TeF4 (P212121) / r2SCAN+rVV10 / magnetization M 0.00 μ_B/atom
KCuSn3 (I4mm), no spin / r2SCAN+rVV10 / G-modulus 18.5 GPa / elastic modulus (E) 49.2 GPa
spinel CdAl2Se4 / DFT (r2SCAN) / ρ_calc 4.99 g/cm^3 / cohesive energy E_c 3.54 eV/atom; vs experiment: density = 5.13 g/cm³ (spinel, calculated from X-ray cell; phase made at 4.5 GPa and 400 C)
CdAlSbTe (Pca21), (010) face / r2SCAN+rVV10 / ionization potential 5.09 eV
CuPt5S8 (F-43m), (111) surface / DFT (r2SCAN) / E_surf 0.64 J/m^2
nickel platinum silicide NiPtSi2 (P21/m) / DFT (r2SCAN) / G-modulus 86 GPa / elastic modulus (E) 225 GPa
NbV3Sb4O20 (P2) / r2SCAN+rVV10 / magnetization M 0.00 μ_B/atom
ordered CdSe0.75S0.25 (P-43m) / r2SCAN+rVV10 / G-modulus 15 GPa / elastic modulus (E) 41 GPa
Cu16Zn8Sn7RuSe24S8 (P1) / DFT (r2SCAN) / ρ_calc 5.46 g/cm^3 / E_hull (compound itself excluded from the hull) 38 meV/atom / cohesive energy E_c 3.41 eV/atom
strontium neodymium nickel germanide SrNdNi2Ge4 (Amm2) / DFT (r2SCAN) / volume 19.1 Å3/atom
Rb2TeO3 (P-3) / hybrid DFT (HSE06) / volume 23.5 Å3/atom; vs experiment: Rb2TeO3 (C2/m): volume = 22.73 Å³/atom (diffraction)
NZP (NaZr2(PO4)3) / r2SCAN+rVV10 / Wulff shape elongation 1 / flatness of the equilibrium crystal habit 1.068 / surface area fraction of the dominant form on the equilibrium crystal shape 75 % / area-weighted mean surface energy from the Wulff construction 1.00 J/m^2 / formation energy at a particle size of 5 nm -2.849 eV/atom / Wulff shape sphericity Ψ 0.87
La8Ti8Sb7AsO48 (P312) / hybrid DFT (HSE06) / volume 13.4 Å3/atom
CrB-type YGe (Cmcm) / derived from r2SCAN, and from the RPA on the lowest face (on RPBE's orbitals, with r2SCAN's relaxation) / Rice–Thomson ratio μb/γ (b = atomic spacing, γ = RPA surface energy) 14.1
strontium yttrium scandium telluride SrYScTe4 (P2/m) / hybrid DFT (HSE06) / volume 34.7 Å3/atom
intermetallic Pt2Ga2Al (P-3m1), Co at an interstitial site / DFT (r2SCAN) / binding energy of a single interstitial Co atom -0.54 eV / partial atomic volume of a single added Co atom 1.9 Å3 / net spin moment change of the simulation cell after inserting one cobalt atom 1.83 Bohr magnetons
zinc vanadium oxide Zn2VO4 (Imma) / hybrid DFT (HSE06) / volume 10.6 Å3/atom
rock-salt MgSe (Fm-3m) / derived from HSE06, and from the study of doping limits (r2SCAN+rVV10, against HSE06's band edges) / doping-limit window width 3.13 eV
silver copper niobium selenide AgCu2NbSe4 (P-42m) / hybrid DFT (HSE06) / volume 25.8 Å3/atom
intermetallic BaSrBi3 (Pnna), (101) face / DFT (r2SCAN) (remark: on (101), N next to Ba and Sr, H to Bi) / adsorption energy ΔE_ads of NH3 dissociated into neighboring fragments, calculated with r2SCAN 0.17 eV
lanthanum yttrium silicide LaY15Si16 (Cmm2) / DFT (r2SCAN) / ρ_calc 4.54 g/cm^3 / E_hull (compound itself excluded from the hull) 10 meV/atom / cohesive energy E_c 5.28 eV/atom / density of states at the Fermi level 0.48 per eV per atom
CO (Pnma), (111) face / r2SCAN+rVV10 / E_surf 0.05 J/m^2
MgCrTi(PO4)3 (R3c) / r2SCAN+U+rVV10 / bulk modulus B 145 GPa
potassium manganese chromium oxide K3MnCrO8 (R3m) / hybrid DFT (HSE06) / calculated smallest direct gap 2.10 eV
HoAgSe2 (P212121) / r2SCAN+rVV10 / G-modulus 26 GPa / elastic modulus (E) 68 GPa
SrSiP2 (C2/c) / DFT (r2SCAN) / magnetization M 0.00 μ_B/atom
Ti4CO (P-3m1) / DFT (r2SCAN) / volume 12.6 Å3/atom
ScAsS (P4/nmm) / DFT (r2SCAN) / heat of formation -1.52 eV/atom
intermetallic CaMg2Rh (Pnma) / DFT (r2SCAN) / G-modulus 25 GPa / elastic modulus (E) 66 GPa
intermetallic Mg3In (R-3m), (0001) face / DFT (r2SCAN) (remark: on (0001), next to In and Mg) / H2 dissociation barrier starting from the gas-phase molecule at the r2SCAN level 0.961 eV / adsorption energy ΔE_ads of H2 dissociated into neighboring fragments, calculated with r2SCAN 0.14 eV / r2SCAN TS energy for H2 dissociation relative to the gas-phase molecule and clean surface 0.96 eV
HfPdCu2 (Pmmn), (001) surface / DFT (r2SCAN) / E_surf 1.80 J/m^2
Zr9O2N4 (P-3c1), (01-13) face / DFT (PBEsol) / E_surf 2.19 J/m^2